Simulation summary

mercury molybdenum oxide (HgMoO4) (C2/c), under biaxial strain of +1.2% in the (100) plane; DD-RSH-CAM; calculated electronic band gap: 4.59 eV
Ta2Se (P4/nmm), -0.8% uniaxial strain along [110]; HSE06+D3(BJ); calculated electronic band gap: 0.00 eV; vs experiment: unstrained Ta2Se (P4/nmm): band gap = 0 eV (a metal, no gap)
GeS2 (Cmc2_1); DD-RSH-CAM+SOC; calculated electronic band gap: 1.52 eV; vs experiment: GeS2 (phase not stated): band gap = 3.4 eV
Sc-Au-In compound Sc2Au3In2 (R-3m); HSE06 hybrid DFT; calculated electronic band gap: 0.00 eV
ZnGeSe3 (R-3); BLYP; calculated electronic band gap: 0.00 eV
tetragonal Heusler FeRh2Sb; HSE12s; calculated electronic band gap: 0.00 eV
magnesium beryllium zinc selenide (MgBeZn2Se4) (R3m), same cell size and shape as MgBeZn2S4; HSE06 hybrid DFT; calculated electronic band gap: 3.10 eV
strontium magnesium antimonide (Sr2MgSb2) (Cmc2_1), -2.4% strain along the [001] axis, no transverse cell relaxation; r2SCAN meta-GGA; calculated electronic band gap: 1.13 eV